Computed values

formula & symmetry & method & largest instantaneous local moment along one axis by DMFT [μB] & paramagnet's largest lasting local moment along one axis by DMFT [μB] & gap of the paramagnet by DMFT [eV] & expt. \\
\hline
spinel cobalt chromite & Fd$\bar{3}$m, No. 227 & PBEsol+DMFT at 600 K, paramagnetic & 3.06 & 2.9 & 2.4 & band gap 2.5 eV (single crystal, 10 K, optical conductivity onset from reflectivity) \\
FeTi$_{2}$VO$_{7}$ & P2$_{1}$/c, No. 14 & PBEsol+DMFT at 600 K, paramagnetic & 4.74 & 4.7 & 0.8 & - \\
Ca2CoWO6 & P21/c & PBEsol+DMFT at 600 K, paramagnetic & 2.88 & 2.8 & 2.4 & - \\
Ba2MnTeO6 & Fm-3m & PBEsol+DMFT at 600 K, paramagnetic & 4.81 & 4.8 & 2.1 & - \\
manganese phosphorus triselenide (MnPSe$_{3}$) & R$\bar{3}$, No. 148 & PBEsol+DMFT at 600 K, paramagnetic & 4.80 & 4.8 & 2.1 & band gap 2.5 eV \\
lithium iron silicate (Li$_{2}$FeSiO$_{4}$) & P2$_{1}$/c, No. 14 & PBEsol+DMFT at 600 K, paramagnetic & 3.88 & 3.9 & 3.7 & - \\
Sr$_{2}$FeTaO$_{6}$ & P2$_{1}$/c, No. 14 & PBEsol+DMFT at 600 K, paramagnetic & 4.72 & 4.7 & 2.8 & Sr2FeTaO6 (alloy, Pnma): band gap 2.08 eV (nanostructure, diffuse reflectance) \\
rhombohedral CrCl3 & R-3 & PBEsol+DMFT at 600 K, paramagnetic & 3.21 & 3.0 & 1.9 & optical gap 1.76 eV (single crystal, low-temperature absorbance) \\
LiMnVO$_{4}$ & Cmcm, No. 63 & PBEsol+DMFT at 600 K, paramagnetic & 4.82 & 4.8 & 2.5 & - \\